First-principles data

CeCu2Ge2 (space group I4/mmm) | LDA (VWN) (remark: doubtful) | density of electronic states g(E) within roughly 0.2 eV on either side of the Fermi level 1.200 states/eV per atom | spin polarization near the Fermi level 65.78 %
orthorhombic ZrMoGeSi<sub>3</sub> (space group Amm2, no. 38), -1.5% axial strain in the [100] direction | PBEsol | average volume per atom 14.9 Å³/atom
cubic Au<sub>3</sub>Ge (space group Fm-3m, no. 225), at the lattice parameters of Au<sub>3</sub>Cd | PBEsol | calculated electronic band gap 0.00 eV
tetragonal FeBiAsS (space group P4/nmm, no. 129) | SevenNet-l3i5 (machine-learned potential) (remark: without LO-TO splitting) | maximum zone-center phonon frequency (no LO-TO splitting) 267 cm^-1
α-Ti (space group P63/mmc), -2.4% biaxial strain in the (0001) plane | PBEsol | density of electronic states g(E) within roughly 0.2 eV on either side of the Fermi level 1.089 states/eV per atom | average electron speed at the Fermi level 2.661 10⁵ m/s
BaTi2SnS6 (space group P4/mmm) | PBEsol (remark: doubtful: it includes the strain energy of another functional's geometry) | ΔE<sub>f</sub> -1.21 eV/atom
MgH4ZnO4 (space group P2/m), +1.2% biaxial strain in the (100) plane | PBE+D3(BJ) (remark: doubtful) | longest H bond length in the first coordination shell 0.974 Å
rhombohedral Al<sub>4</sub>P<sub>3</sub>As (space group R3m, no. 160) | GFN1-xTB (tight binding) | arithmetic mean of the Voigt and Reuss shear moduli 35.52 GPa | Young's modulus (Voigt–Reuss–Hill average) 90.96 GPa | elastic stiffness coefficient c<sub>11</sub> 124.5 GPa | elastic stiffness coefficient c<sub>12</sub> 45.53 GPa | elastic stiffness coefficient c<sub>13</sub> 37.09 GPa | elastic stiffness coefficient c<sub>33</sub> 132.6 GPa
BiMn2VO7 (space group Cm), -1% biaxial strain in the (001) plane | PBE | average volume per atom 12.4 Å³/atom
6H-SiC, initialized in the P63mc phase | PBE+D2 (remark: doubtful: it includes the strain energy of another functional's geometry) | ΔE<sub>f</sub> -0.29 eV/atom; vs measured: formation enthalpy -65.2 kJ/mol (6H, 298 K)
monoclinic HfSn<sub>3</sub>O<sub>8</sub> (space group P2/m, no. 10), (001) in-plane biaxial strain of +2.4% | PBEsol | calculated electronic band gap 1.37 eV
trigonal InGa<sub>2</sub>SbBi<sub>2</sub> (space group P3m1, no. 156) | PET-OMAD-S (machine-learned potential) (remark: without LO-TO splitting) | maximum zone-center phonon frequency (no LO-TO splitting) 193 cm^-1
tetragonal ZrTiO<sub>4</sub> (space group P-4m2, no. 115), P = 3 GPa | PET-MAD-S 1.6 (machine-learned potential) (remark: without LO-TO splitting) | maximum zone-center phonon frequency (no LO-TO splitting) 695 cm^-1; vs measured: ZrTiO4 (alloy, Pbcn) at ambient pressure: highest zone-centre phonon 799 cm⁻¹ (Raman spectroscopy)
WHfS3Te (space group P3m1), at 0.5 GPa | r2SCAN+D3(BJ) | change in cell volume -1.324 %
orthorhombic CdIn<sub>2</sub>Se<sub>4</sub> (space group Fmm2, no. 42) | PBE | unit-cell edge length a 8.331 Å | lattice parameter b 8.335 Å | cell length c 12.16 Å | D<sub>calc</sub> 5.177 g cm⁻³ | nearest-neighbor distance averaged over all atoms 2.651 Å; vs measured: CdIn2Se4 (tetragonal pseudocubic, P-42m): density 5.54 g/cm³
W3MoS3Se5 (space group P3m1), -2% uniaxial strain along [11-20] | GFN1-xTB (tight binding) | calculated electronic band gap 0.68 eV